Computed values

TlCu3O2 [P2] was studied in DFT (r2SCAN), where its effective mass of electrons equals 0.16 m_0.
TaMoAuPt [Pmmm] was studied in SCAN+rVV10, where its atomic volume equals 16 Å³ per atom.
NbAg₄ [I4/m, #87] ((001) biaxial strain, ε = -3%) was studied in hybrid DFT (HSE06) (remark: without LO-TO splitting), where its ω_max(Γ) equals 194 cm-1.
Be₄CdS₅ [I-4m2, #119] was studied in DFT (PBEsol), where its effective mass of electrons equals 0.43 m_0.
Zn₂Cd₂SSeTe₂ [Fmm2, #42] was studied in Stillinger-Weber (force field), where its transverse sound velocity vt of the polycrystalline aggregate equals 2.217 km s⁻¹ and its θD from the mean sound velocity equals 245.2 K.
Na₂N₃I [P4/mbm, #127] was studied in DFT (PBEsol) (remark: without LO-TO splitting), where its ω_max(Γ) equals 2202 cm-1.
Within DFT (LDA), Al₃GaPAsSb₂ [Amm2, #38] (remark: doubtful: the gap is so narrow that the bands may be inverted) is found to have an effective mass of electrons of 0.09 m_0.
Within hybrid DFT (HSE06), In₂Al₂P₃As [R3m, #160] ((0001) biaxial strain, ε = +1.5%) (remark: without LO-TO splitting) is found to have an ω_max(Γ) of 440 cm-1.
Pd₂AuSn₂ [P3m1, #156] (under 3 GPa pressure) was studied in hybrid DFT (HSE06), where its lowest zone-center optical phonon frequency (negative if imaginary) equals 55.44 cm-1.
In₂Ga₂AsP₂Sb [P2, #3] was studied in PET-OMat-S (machine-learned potential), where its incompressibility equals 54 GPa.
Within DFT (PBEsol), MoW₃C₄ [Cm, #8] is found to have an atomic volume of 11 Å³ per atom.
TiVO₃ [R3c, #161] was studied in DFT (PBEsol) (remark: not the ground state; doubtful), where its atomic volume equals 10 Å³ per atom.
LiRbNa₂S₂ [P4mm, #99] was studied in MS2, where its atomic volume equals 25 Å³ per atom.
As measured, BiTaO4 (P-1) has a band gap of 3.06 eV (powder, UV-vis diffuse reflectance). BiTaO₄ [Cm, #8] was studied in hybrid DFT (HSE06), where its calculated lowest direct bandgap equals 4.812 eV.
InAl₂P₃ [P3m1, #156] (under 1 GPa pressure) was studied in mBJ+SOC, where its calculated lowest direct bandgap equals 2.727 eV.
Within DFT (PBEsol), Sc3InY2N6 [P3m1] (remark: doubtful) is found to have a mean electronic dielectric constant ε∞ of 11.09, a κl,avg (300 K) of 8.837 W/m·K, a phonon thermal conductivity κph in the plane normal to c at room temperature of 10.06 W/m·K, a c-axis component of the lattice thermal conductivity tensor at room temperature of 6.383 W/m·K, an average lattice thermal conductivity of the isotopically pure crystal at room temperature of 8.841 W/m·K and a long-wavelength refractive index n∞ averaged over polarisation directions of 3.330.